Calculated properties

With DFT (r2SCAN), we obtain for zinc-blende silicon carbide (under biaxial strain of +0.75% in the (110) plane) a volume of 10.5 Å³ per atom. In experiments on unstrained SiC (F-43m), the volume is 10.35 Å³/atom (diffraction).
Calculations on tetragonal VSi5C6 in P-4m2 (under 7.5 GPa pressure) with DFT (PBEsol) yield a volume of 10.2 Å³ per atom.
Calculations on trigonal ScYAl2O6 in P-3m1 (under biaxial strain of -0.8% in the (11-20) plane) with DFT (PBEsol) yield a volume of 10.9 Å³ per atom.
Calculations on tetragonal SrCdF4 in P4/mmm with WC yield a volume of 14.4 Å³ per atom.